DFT results

compound; space group; system; functional; remark; result; measured
ordered InGa0.5Al0.5S3; P-6m2; -; PBEsol; -; volume 20.7 Å³/atom; -
ordered Cd0.5Zn0.5O; R-3m; on the lattice of MgZnO2; LDA; -; hole mass (harmonic mean over directions) 0.640 m_e; -
BeBrCl; Ima2; -; HSE06@PBE; -; computed smallest direct gap 7.049 eV; -
PbZn3Se2Te2; Cm; +2.4% biaxial strain in the (010) plane, other dimensions held; HSE06@PBE; -; computed band gap 1.50 eV; -
ordered Sn0.375Si0.625; P3m1; -; PBE; -; lowest optical phonon at the zone centre (negative if imaginary) 34.69 cm⁻¹; -
ordered Ta1.5Nb0.5O5; Pm; -3.6% biaxial strain in the (001) plane; PET-OMAD-S (machine-learned potential); -; volume 13.3 Å³/atom; -
ordered Ge1.5Si1.5N4; Pm; -1% biaxial strain in the (100) plane; LDA; doubtful; electron effective mass 0.49 m_e; -
lanthanum scandium oxide LaScO3; R-3c; at 2 GPa; PBE; -; volume 13.4 Å³/atom; LaScO3 (Pnma) at ambient pressure: volume 13.31 Å³/atom (diffraction)
manganese gallium nitride Mn3GaN; P4/mmm; -1.5% biaxial strain in the (001) plane; MACE-MPA-0 (machine-learned potential); not the ground state; volume 10.8 Å³/atom; unstrained Mn3GaN (Pm-3m): volume 11.85 Å³/atom (diffraction)
cadmium chromium selenide CdCrSe2; R3m; -; r2SCAN; -; computed band gap 0.00 eV; -
YScSi2O7; C2; +0.75% biaxial strain in the (001) plane; PBE; -; "longest distance from Sc to its first shell of neighbours 2.161 Å; strain normal to the (001) plane -0.777 %"; -
titanium nickel antimonide TiNi2Sb; P63/mmc; -; SevenNet-0 (machine-learned potential); -; bulk modulus 144 GPa; -
MgTe; Fm-3m; +2% uniaxial strain along [111]; r2SCAN+D3(BJ)+SOC; -; "energy relative to the unstrained cell 2.723 meV/atom; uniaxial stress, positive in tension 1.700 GPa"; -
zinc-blende CdS; F-43m; -; PBEsol; -; computed smallest direct gap 0.989 eV; band gap 2.42 eV (sphalerite, 298 K)
Na2GeO3; Cmc21; at 10 GPa; r2SCAN; -; hole mass (harmonic mean over directions) 3.119 m_e; -
scandium copper gallium oxide ScCu2GaO4; C2/m; -; WC; doubtful: it includes the strain energy of another functional's geometry; formation energy -1.85 eV/atom; -
LiCrPBr; P3m1; +4.5% biaxial strain in the (0001) plane; PBE; -; largest spin moment on one atom 2.823 μB; -
ordered In0.5Al0.5As0.5Sb0.5; P-4m2; -; r2SCAN; -; lowest optical phonon at the zone centre (negative if imaginary) 46.76 cm⁻¹; -
ordered ZnSe0.5Te0.5; R3m; -; PBE; -; formation energy -0.56 eV/atom; -
cobalt platinum silicide CoPt3Si4; Pm; +1.5% shear strain between [010] and [001]; PBE; -; "density of states within about 0.2 eV of the Fermi level 0.289 states/eV per atom; energy relative to the unstrained cell 1.066 meV/atom; shear stress 1.557 GPa"; -
Ba2N; R-3m; at 0.5 GPa; PW91; -; computed band gap 0.00 eV; Ba2N (R-3m) at ambient pressure: band gap 0 eV (metallic, no gap)
Ni2GeO4; Fd-3m; +1.5% biaxial strain in the (001) plane, other dimensions held; PBEsol; doubtful; electron effective mass 0.76 m_e; -
Al3AsSb2; P3m1; -; WC; -; computed band gap 0.38 eV; -
ordered GeHf0.5Zr0.5O3; P4/mmm; -; LAK; doubtful; electron effective mass 0.31 m_e; -